DFT results

Crystal; Space group; System; experiment; Functional; Result
monoclinic C10H8I2N2Pt; C2/c; at 2 GPa; -; DFT (r2SCAN); calculated minimum direct band gap 1.685 eV
C18H14N2S4; P21/c; +0.5% biaxial strain in the (100) plane; unstrained C18H14N2S4 (P21/c): volume = 11.28 Å³/atom (295 K, diffraction); HSE06+D3(BJ); atomic volume 11.1 Å³/atom